Computed values

| formula | space group | case | expt. | method | remark | result |
|---|---|---|---|---|---|---|
| Sn3Ge5Si4 | Cm | Al substituting for Ge (site 5 of 5), 1 in 15 | - | HSE06 | - | calculated electronic gap between occupied and empty levels 0.000 eV |
| NaTl2MnCl6 | I4/m | - | - | r2SCAN50 | - | calculated electronic gap between occupied and empty levels 4.116 eV; maximum spin magnetic moment on a single atom 3.979 μB |
| clinoenstatite-type MgGeO$_3$ | - | Au dopant on a Mg site (Au$_\text{Mg}$) (site 1 of 2), 1 of 8 replaced | - | HSE06 | - | calculated electronic gap between occupied and empty levels 1.962 eV; net μ$_{spin}$ per cell 1 μB; maximum spin magnetic moment on a single atom 0.584 μB |
| tetragonal CoGa$_2$S$_4$ | I-4, No. 82 | - | - | PBEsol | - | calculated electronic gap between occupied and empty levels 0.334 eV |
| triclinic Pb$_3$CdSn$_3$Te$_7$ | P1, No. 1 | - | - | PBEsol | - | calculated electronic gap between occupied and empty levels 0.135 eV |
| CrBO4 | I-4 | neutral Cr vacancy, 30-atom cell | - | HSE06 | - | calculated electronic gap between occupied and empty levels 0.000 eV; net μ$_{spin}$ per cell 3 μB; maximum spin magnetic moment on a single atom 0.999 μB |
| Li2O | Fm-3m | Sn substituting for Li, 6.25% Sn | - | HSE12 | - | calculated electronic gap between occupied and empty levels 1.346 eV; net μ$_{spin}$ per cell 1 μB; maximum spin magnetic moment on a single atom 0.150 μB |
| monoclinic Y$_2$HfO$_5$ | C2/c, No. 15 | neutral vacancy on the O sublattice (V$_\text{O}$) (site 3 of 3), 32-atom supercell | - | LC-ωPBE | - | calculated electronic gap between occupied and empty levels 7.076 eV |
| Ba2MnWO6 (barium manganese tungsten oxide) | I4/mmm, tetragonal | - | Ba2MnWO6 (cubic double perovskite, Fm-3m): ordered moment 4.5 μB (for Mn, 2 K, neutron powder diffraction) | PBE0 | not the ground state | calculated electronic gap between occupied and empty levels 2.654 eV; maximum spin magnetic moment on a single atom 4.352 μB |
| tetragonal BaCa$_3$Pd | I4mm, No. 107 | neutral vacancy on the Ca sublattice (V$_\text{Ca}$) (5-fold site), 25-atom supercell | - | HSE06 | - | calculated electronic gap between occupied and empty levels 0.000 eV |
| Si2CN4 | Aea2 | Rh substituting for Si, 12.5% Rh | - | B3PW91 | - | calculated electronic gap between occupied and empty levels 1.685 eV; net μ$_{spin}$ per cell 1 μB; maximum spin magnetic moment on a single atom 0.445 μB |
| GaAl3PAs3 | P3m1 | neutral As vacancy (next to 3 Al and 1 Ga), 32-atom cell | - | TASK | - | calculated electronic gap between occupied and empty levels 0.248 eV |